According to r2SCAN, Mo$_{5}$TaK$_{2}$Te$_{6}$ in Pm, no. 6 has a net magnetic moment μ of 0.00 μB per atom.
At the r2SCAN+rVV10 level, LiIn5Se8 in F-43m shows a volume per atom of 25.7 Å3/atom.
According to r2SCAN, Cd$_{2}$AgAs$_{6}$ in I2$_{1}$2$_{1}$2$_{1}$, no. 24 has a density ρ of 5.78 g/cm3, an energy relative to the most stable decomposition products of 79 meV atom⁻¹, a cohesive energy (E$_{coh}$) of 2.49 eV per atom and a N(E$_{F}$) of 0.44 per eV per atom.
According to r2SCAN+rVV10, In$_{3}$ZnP$_{4}$ in P$\bar{4}$3m, no. 215 has a volume per atom of 23.9 Å3/atom.
According to r2SCAN, Ca$_{5}$Si$_{2}$N$_{6}$ in C2/m, no. 12 has a calculated direct band gap of 3.08 eV.
At the r2SCAN level, the Mo$_{6}$CaLi$_{2}$Se$_{8}$ (010) surface in P$\bar{1}$, no. 2 (remark: perhaps lowered by a distortion) shows a surface energy γ of 0.39 J m⁻².
According to r2SCAN, PuBO3 in No. 167 (remark: the magnetic order is undecided) has a maximum on-site magnetic moment of 4.47 Bohr magnetons, a magnetisation μ$_{0M}$ of 0.88 T and an energy of the lowest non-ferromagnetic order relative to the ferromagnetic state of 1 meV per magnetic atom.
At the r2SCAN level, the LaSb$_{3}$S$_{6}$ (001) surface in P2$_{1}$/m, no. 11 (remark: on (001), next to S and Sb) shows a r2SCAN E$_{act}$ for surface dissociation of H$_{2}$ (gas-phase initial state) of 1.46 eV and a r²SCAN transition state energy for dissociative chemisorption of H$_{2}$ of 1.46 eV.
According to HSE06, MoO3 in P2/c has a calculated direct band gap of 3.14 eV. As measured, MoO3 (orthorhombic alpha-MoO3, Pnma) has a smallest direct gap of 3.2 eV (nanostructure, diffuse reflectance spectroscopy).
At the r2SCAN+rVV10 level, HfZr2S3 in P4/nmm shows a net magnetic moment μ of 0.00 μB per atom.
According to r2SCAN+rVV10, VLi$_{17}$CsSb$_{5}$S$_{24}$ in P1, no. 1 has a net magnetic moment μ of 0.00 μB per atom.
At the r2SCAN+rVV10 level, SnGa$_{6}$ZnAs$_{8}$ in F$\bar{4}$3m, no. 216 shows a compression modulus of 71 GPa.
At the HSE06 level, TbCeSe$_{3}$ in Fddd, no. 70 (remark: 4f levels left out) shows a calculated bandgap energy of 2.18 eV.
According to r2SCAN, W$_{8}$Nb in I4/mmm, no. 139 has a compression modulus of 303 GPa.
At the r2SCAN level, the (0001) surface of CuTiS2 in R3m shows a surface energy γ of 1.05 J m⁻².
According to HSE06, NaMoAs in P63/m has a calculated direct band gap of 0.31 eV.
According to r2SCAN+rVV10, K4Zn4H6Te3 in Cmc21 has a compression modulus of 24 GPa.
According to r2SCAN+rVV10, Pa$_{3}$CsO$_{2}$N$_{4}$ in C2/m, no. 12 has a volume per atom of 17.7 Å3/atom.
At the r2SCAN level, NbHf$_{3}$C$_{4}$ in P6$_{3}$/mmc, no. 194 shows a calculated bandgap energy of 0.00 eV.
According to r2SCAN+U, TaSn$_{8}$Ti$_{3}$O$_{16}$ in C222, no. 21 has a ΔE$_{f}$ of -2.22 eV per atom.
According to r2SCAN, Sr$_{4}$NaSiS$_{4}$ in P$\bar{4}$b2, no. 117 (nonmagnetic calculation) has a volume per atom of 27.1 Å3/atom.
According to r2SCAN+rVV10, GaTi$_{4}$Hf$_{2}$CsSi$_{9}$Te$_{2}$ in Pmm2, no. 25 has a density ρ of 6.16 g/cm3, an energy relative to the most stable decomposition products of 75 meV atom⁻¹, a cohesive energy (E$_{coh}$) of 5.14 eV per atom and a N(E$_{F}$) of 0.21 per eV per atom.
According to r2SCAN, the neutral O vacancy (V$_{\mathrm{O}}$) in WIn$_{6}$O$_{12}$ in R$\bar{3}$, no. 148 (oxygen-rich environment) has a formation enthalpy of 3.95 eV.
At the r2SCAN level, Ga$_{4}$ZnPt$_{4}$Si$_{3}$ in P$\bar{4}$2m, no. 111 shows a density ρ of 10.00 g/cm3, an energy relative to the most stable decomposition products of 3 meV atom⁻¹, a cohesive energy (E$_{coh}$) of 4.69 eV per atom and a N(E$_{F}$) of 0.39 per eV per atom.